Simulation summary

formula, symmetry, system, measured, theory, remark, result
MgScGaO4 (magnesium scandium gallium oxide), Imma, vanadium-for-Mg substitution, -, r²SCAN with HSE06 band edges, -, "PL FWHM (300 K, electron capture, initial charge +2) 0.66 eV"
NiV(PO4)2, P21/m, -, -, r²SCAN+U, -, rms atomic displacement of nickel per Cartesian direction at 0 K 0.041 Å; rms atomic displacement of vanadium per Cartesian direction at 0 K 0.037 Å; rms atomic displacement of phosphorus per Cartesian direction at 0 K 0.039 Å; rms atomic displacement of oxygen per Cartesian direction at 0 K 0.055 Å
tetragonal scheelite bismuth vanadium tetraoxide, I41/a, "Bi-on-vanadium antisite defect (Bi_{V}), at the chemical potential limit most favorable to the defect", -, r²SCAN with HSE06 band edges, further charges may be stable, defect formation energy E^f for a mid-gap Fermi level 1.95 eV
MnRh4AuGa2, P4/mmm, -, -, DFT (r2SCAN), -, V_zz(Au) -2.18 ×10²¹ V/m²; gold electric field gradient (EFG) asymmetry parameter 0.00; abs(C_Q) for Au 28.9 MHz; highest nuclear quadrupole resonance frequency of gold 14.4 MHz
P-43m Cu3TaTe4(110)/Pm-3m CsCl(110) junction, -, -, -, r²SCAN+rVV10, -, W_sep 0.35 J/m2
BaAl2Si2 (barium aluminum silicide), Cmcm, p-type conduction, -, r²SCAN + SOC, "The undoped crystal's own electrons and holes change the coefficient by 10 μV/K or more up to 10²¹ per cm³ at 300 K, up to 10²¹ at 600 K and up to 10²¹ at 900 K, and the second set's often at heavier doping and lower temperature too. Those values, of which some even have their sign reversed, hang on the overlap, and on giving electrons and holes the same relaxation time. r2SCAN can close a real gap", 900 K Seebeck coefficient when doped to 1e+18 carriers per cubic centimeter -4 μV K⁻¹; 900 K Seebeck coefficient when doped to 1e+19 carriers per cubic centimeter -4 μV K⁻¹; 900 K Seebeck coefficient when doped to 1e+21 carriers per cubic centimeter 12 μV K⁻¹
Nb3Mn2Al3 intermetallic, Immm, -, -, DFT (r2SCAN), -, Curie-Weiss temperature θ_CW 33 K
Hf3Zr3AuSb2 (hafnium zirconium gold antimonide), P-62m, Au-197 Moessbauer spectrometry, -, DFT (r2SCAN), -, Mössbauer quadrupole splitting of gold 0.95 mm/s; V_zz(Au) 8.96 ×10²¹ V/m²; gold electric field gradient (EFG) asymmetry parameter 0.00
C16H6AuCuF10N2, P1, -, -, r²SCAN+rVV10, -, abs(C_Q) for Au 1217 MHz; highest nuclear quadrupole resonance frequency of gold 609 MHz
ScAs on Cd2SeTe(110), -, -, -, r²SCAN with HSE06 band edges, this method failed a lab check: a barrier's change between two contacts on one III–V crystal; this method failed a lab check: a barrier's change between two nitrides or other such compounds on Si or Ge, n-type barrier height -0.18 eV
Sr6AgAu2N (strontium silver gold nitride), P21/c, -, -, DFT (r2SCAN), -, silver electric field gradient (EFG) asymmetry parameter 0.25; V_zz(Au) 8.57 ×10²¹ V/m²; gold electric field gradient (EFG) asymmetry parameter 0.74; abs(C_Q) for Au 113 MHz; highest nuclear quadrupole resonance frequency of gold 61.7 MHz
HgIrCl6 (mercury iridium chloride), C2, -, -, DFT (r2SCAN), -, T_C 102 K; magnetic transition temperature (MFA) 157 K; Curie-Weiss temperature θ_CW 157 K
CrFe5 intermetallic, Cmmm, -, -, r²SCAN + SOC, -, magnetic anisotropy constant K 0.32 MJ/m³; magneto-crystalline anisotropy energy E_MCA 0.023 meV per magnetic atom; anisotropy field 0.47 T; κ (magnetic hardness) 0.37; BH_max limit 463 kJ/m³
Cu2GaAlO4 (copper gallium aluminum oxide), P-3m1, -, "CuAl0.5Ga0.5O2 (alloy, R-3m): band gap = 2.84 eV (optical absorption)", GW (G0W0@r²SCAN), -, calculated energy gap 2.91 eV
Cr2B3 (chromium boride), Cmcm, -, -, DFT (r2SCAN), -, Curie-Weiss temperature θ_CW 26 K
NiFeO3 (nickel iron oxide), R3, -, -, r²SCAN+U, -, rms atomic displacement of nickel per Cartesian direction at 298 K 0.063 Å; rms atomic displacement of iron per Cartesian direction at 298 K 0.059 Å; rms atomic displacement of oxygen per Cartesian direction at 298 K 0.070 Å
"F-43m GaN(111)A/F-43m SiC(111)B junction, coincidence cell 3", -, -, -, r²SCAN+rVV10, -, interfacial dipole -0.10 eV
CuMg2AlSe4 (copper magnesium aluminum selenide), I-42m, -, -, DFT (r2SCAN), signs depend on the cell's orientation, ionic contribution to the Pockels coefficient r63 0.34 pm/V; ionic contribution to the Pockels coefficient r41 0.05 pm/V
CeAuI6 (cerium gold iodide), P-1, -, -, r²SCAN+rVV10, -, net magnetic moment μ 0.00 μB per atom
Ta6NbFe5 intermetallic, Immm, -, -, r²SCAN + SOC, -, m_orb(Nb) for M ∥ a 0.014 μ_B; Nb orbital magnetic moment (spin quantization axis along c) 0.016 μ_B
AgCuCoF6 (silver copper cobalt fluoride), P-31c, -, -, r²SCAN+U, -, first-neighbor distance r(Cu–F) 1.93 Å; first-neighbor distance r(Co–F) 2.04 Å; first-neighbor distance r(Ag–F) 2.34 Å
NiPtSi2, P4mm, -, -, DFT (r2SCAN), -, V_zz(Pt) -15.5 ×10²¹ V/m²; platinum electric field gradient (EFG) asymmetry parameter 0.00
P-62m Pd2Si(10-10)/F-43m AlAs(110) junction, -, -, -, r²SCAN+rVV10, -, shortest distance across the interface 2.41 Å; interfacial dipole 0.05 eV
In4Sn3O12 (indium tin oxide), P1, "In vacancy defect (VIn), 1a site at (0, 0, 0)", -, r²SCAN with HSE06 band edges, -, number of unpaired electrons per defect of charge +3 2
Bi2GeS4, R-3m, -, -, HSE06 + SOC, -, intrinsic thermopower at 900 K -24 μV K⁻¹
Ti5Co6Al intermetallic, Immm, -, -, r²SCAN + SOC, -, magnetic anisotropy constant K 0.025 MJ/m³; magneto-crystalline anisotropy energy E_MCA 0.0040 meV per magnetic atom; anisotropy field 0.17 T; κ (magnetic hardness) 0.49; BH_max limit 26 kJ/m³
MgMn2AuN (magnesium manganese gold nitride), P4/mmm, Au-197 Moessbauer spectrometry, -, DFT (r2SCAN), -, Mössbauer quadrupole splitting of gold -1.02 mm/s; V_zz(Au) -9.58 ×10²¹ V/m²; gold electric field gradient (EFG) asymmetry parameter 0.00
IrPd3In4 intermetallic, P4/mmm, Ir-193 Moessbauer spectrometry, -, DFT (r2SCAN), -, Mössbauer quadrupole splitting of iridium 0.24 mm/s; V_zz(Ir) 1.54 ×10²¹ V/m²; iridium electric field gradient (EFG) asymmetry parameter 0.00
LaAuSi2 (lanthanum gold silicide), Cmcm, -, -, DFT (r2SCAN), -, V_zz(Au) -10.1 ×10²¹ V/m²; gold electric field gradient (EFG) asymmetry parameter 0.45
RuRh2Pt2, Immm, -, -, DFT (r2SCAN), -, ruthenium electric field gradient (EFG) asymmetry parameter 0.10; V_zz(Pt) 3.79 ×10²¹ V/m²; platinum electric field gradient (EFG) asymmetry parameter 0.92
Sr2RhSbO6, P21/c, "W on Sb's site, in the growth that favours it most", -, r²SCAN with HSE06 band edges, further charges may be stable, defect formation energy E^f for a mid-gap Fermi level -0.24 eV
PbCo(PO4)2, C2/m, -, -, r²SCAN+U, -, Co spin moment magnitude (with SOC) 2.59 μ_B